| Formula | Space group | System | Theory | Remark | Result | expt. |
|---|---|---|---|---|---|---|
| Cd$_3$SnPbSe$_5$ | R3m, No. 160 | - | hybrid DFT (HSE06) | doubtful: it includes the strain energy of another functional's geometry | formation energy from the elements -0.56 eV per atom | - |
| Gd2NiZn3 | Pmm2 | - | DFT-PBEsol | - | density 8.332 g/cm3; mean NN distance 2.633 Å; unit-cell parameter a 3.493 Å; b-axis length 4.331 Å; unit cell dimension c 7.500 Å; average distance from the Gd site to its 12 nearest neighbors 3.053 Å | - |
| Sc$_4$TiSe$_3$ | Cmmm, No. 65 | - | PET-OMat-S (machine-learned potential) | not the ground state | lowest q = 0 optical phonon frequency ν$_{opt}$ (minus sign if imaginary) 44.17 cm^-1 | - |
| Hf$_2$Nb$_3$CrN$_6$ | P3m1, No. 156 | - | DFT (LDA) | - | total magnetic moment per atom 0.14 μB per atom | - |
| AgCd$_2$AlSe$_4$ | P1, No. 1 | P1 configuration, 54% heteroatomic pairs | DFT-PBEsol | - | ΔE vs. Cm order 11.04 meV/atom | - |
| Cu$_4$SiGeTe$_6$ | Cm, No. 8 | - | DFT-PBEsol | - | mean atomic volume 25.8 A^3/atom | - |
| YBrClI | P-1, No. 2 | - | DFT (LDA) | - | average electron effective mass 1.34 m_0 | - |
| P$_4$S$_9$ | P2$_1$/c, No. 14 | [100] axis strained uniaxially by -2% | HSE06+D3(BJ) | - | calculated bandgap 3.41 eV | - |
| HfTiZr$_2$O$_2$ | P1, No. 1 | - | DFT-PBEsol | - | N(E) within ~0.4 eV of E$_F$ 0.406 states/eV per atom | - |
| YMn2Co2 | I4/mmm | - | PBEsol+DMFT | - | largest persistent d-electron local moment in the paramagnet 3.259 μ_B; largest unscreened (instantaneous) d-shell local moment 3.488 μ_B | - |
| rhombohedral perovskite CrLaO3 | - | - | MACE-MPA-0 (machine-learned potential) | - | mean atomic volume 12.3 A^3/atom | volume = 11.79 Å³/atom (diffraction) |
| Mg$_2$MnSe$_3$ | Imm2, No. 44 | external pressure of 4 GPa | PBEsol+DMFT | - | largest persistent d-electron local moment in the paramagnet 4.775 μ_B; largest unscreened (instantaneous) d-shell local moment 4.798 μ_B | - |
| SeS | P1, No. 1 | +3% equibiaxial strain in (001) | GLLB-SC | doubtful | average electron effective mass 1.29 m_0 | - |
| PdPt$_5$ | C2/m, No. 12 | [010] axis strained uniaxially by -2.25% | DFT-PBEsol | - | N(E) within ~0.2 eV of E$_F$ 1.739 states/eV per atom; strain energy E$_s$ 6.314 meV/atom; σ (uniaxial, tension positive) -6.636 GPa | - |
| Ga$_2$AlN$_2$P | Imm2, No. 44 | - | GAM | - | formation energy from the elements -0.14 eV per atom | - |
| Co$_8$Pd$_3$ | C2/m, No. 12 | - | BEEF-vdW | - | N(E) within ~0.4 eV of E$_F$ 1.016 states/eV per atom; spin polarization near the Fermi level -72.82 %; largest local spin magnetic moment μ$_{spin}$ 1.774 μ_B | - |
| ZrHf2GeSe8 | No. 65 | - | DFT (r2SCAN) | - | N(E) within ~0.4 eV of E$_F$ 0.374 states/eV per atom | - |
| CH$_6$F$_6$N$_3$As | R-3m, No. 166 | - | r²SCAN+D3(BJ) | - | calculated bandgap 4.08 eV | - |
| Ti$_4$MoIr$_3$ | I4/mmm, No. 139 | - | DFT-PBEsol | - | density 12.25 g/cm3; mean NN distance 2.661 Å; unit-cell parameter a 4.376 Å; unit cell dimension c 12.24 Å; average distance from the Ti site to its 8 nearest neighbors 2.669 Å | - |
| monoclinic NbTe$_2$ | - | - | HSE06+D3(BJ) | - | calculated bandgap 0.00 eV | band gap = 0 eV (a metal, no gap) |
| LaYAl2O6 | R32 | - | GW (G0W0 from PBE) | - | calculated bandgap 6.89 eV | - |
| Cs$_2$CrClBr$_5$ | I4mm, No. 107 | - | DFT-PBEsol | - | total magnetic moment per atom 0.23 μB per atom | - |
| BiS$_2$ | C2/m, No. 12 | - | HSE06+D3 | - | density 5.482 g/cm3; mean NN distance 2.389 Å; unit-cell parameter a 12.13 Å; b-axis length 4.070 Å; unit cell dimension c 7.296 Å; angle between the a and c axes of the conventional cell 113.3 deg | - |
| PuB$_2$C | R-3m, No. 166 | +3% equibiaxial strain in (10-10) | DFT-PBEsol | - | unit cell dimension c 10.93 Å; density 10.11 g/cm3; mean NN distance 1.746 Å; minimum first-shell coordination distance d$_{min}$ of B 1.486 Å; longest B bond length in the first coordination shell 1.511 Å; ε$_⊥$ (normal to the (10-10) plane) -1.162 % | unstrained PuB2C (ThB2C-type rhombohedral, R-3m): a = 6.509, c = 10.818 Å (single crystal, 295 K, hexagonal setting, single-crystal X-ray diffraction) |